Calculated properties

Within PBEsol, intermetallic V₃Ru₂Ir in #12 (remark: without LO-TO splitting) is found to have a top zone-centre optical mode of 250 1/cm.
Within rVV10, Zr₃PtSe₈ (zirconium platinum selenide) in #164 is found to have a mean atomic volume of 25.0 Å3/atom.
Within HSE12s, NiPdZn₂As₂ (nickel palladium zinc arsenide) in #115 is found to have a C33 of 156.0 GPa, a C44 of 27.99 GPa, a Poisson's ratio (Voigt–Reuss–Hill average) of 0.389, an isotropic aggregate VP of 4.455 km/s, a transverse sound velocity vt of the polycrystalline aggregate of 1.896 km/s and an elastic Debye temperature θD of 252.8 K.
Within HSE06, Sr2Ca2Mg2AsP3 in Cm (+2.25% shear strain between [001] and [010]) is found to have a calculated bandgap of 1.75 eV.
SrAuSb in Amm2 was studied in LDA, where its mean atomic volume equals 27.0 Å3/atom. Experimentally, SrAuSb (P63/mmc) has a volume of 27.40 Å³/atom (diffraction).
Within vdW-DF-C09, Br6 I1 Na1 in #148 is found to have a C33 of 33.64 GPa, a C44 of 8.82 GPa, a Poisson's ratio (Voigt–Reuss–Hill average) of 0.327, an isotropic aggregate VP of 2.955 km/s, a transverse sound velocity vt of the polycrystalline aggregate of 1.498 km/s and an elastic Debye temperature θD of 161.6 K.
Within optB86b-vdW, HfSi3CGe3 in R3m is found to have a density of electronic states g(E) within roughly 0.2 eV on either side of the Fermi level of 0.113 states/eV per atom.
La₃Ge (lanthanum germanide) in #139 was studied in PBEsol, where its in-plane ρ0 × λ (⊥ c) equals 9.258 10⁻¹⁶ Ω m², its ρλ along the c-axis equals 11.35 10⁻¹⁶ Ω m² and its Poisson's ratio (Voigt–Reuss–Hill average) equals 0.362.